[r2SCAN] Fr2Na3Cl5 [C2/m]: shear modulus (Hill average) = 8.83 GPa, Young's modulus (Hill average) = 22.93 GPa, highest zone-centre vibration of the computed cell = 197.7 cm⁻¹, Poisson's ratio (Hill average) = 0.299, longitudinal speed of sound in a polycrystal = 2.889 km/s, transverse speed of sound in a polycrystal = 1.547 km/s
[r²SCAN+SOC] TaMoCuPt [Pmmm, orthorhombic]: energy of formation = -0.20 eV per atom
[rVV10] TiMo3S6Te2 [P3m1, trigonal], at the lattice parameters of ZrMo3S6Te2: mean distance to the nearest neighbour = 2.518 Å, mean distance from the Ti site to its 6 nearest neighbours = 2.476 Å
[r2SCAN] BaSrCdAs2 [Cmc2_1, orthorhombic], under biaxial strain of -3% in the (001) plane: energy relative to the unstrained cell = 16.04 meV/atom, mean in-plane stress, positive in tension = -2.870 GPa
[AM05] W3MoN4 [Pm]: calculated band gap = 0.00 eV
[MACE-MPA-0 (machine-learned potential)] ordered W0.625Mo0.375 [Im-3m, cubic]: energy of formation = 0.00 eV per atom
[r2SCAN] aluminium tantalate [C2/c, monoclinic] (remark: doubtful): volume = 9.6 Å³ per atom [expt.: AlTaO4 (C2/m): volume = 11.73 Å³/atom (diffraction)]
[PBEsol] In4AlAs4Sb [R3m, rhombohedral]: energy of formation = -0.19 eV per atom
[LDA] Pb3CdSSe3 [R3m] (remark: doubtful: it includes the strain energy of another functional's geometry): energy of formation = -0.51 eV per atom
[PBEsol] HfGe3O8 [C2/m, monoclinic]: volume = 10.2 Å³ per atom
[r2SCAN] Mn2FeGe3 [Cmmm]: net moment = 1.03 μB per atom
[HSE06] Sr2YAgSe4 [P2/m, monoclinic], at 8 GPa: calculated smallest direct gap = 1.912 eV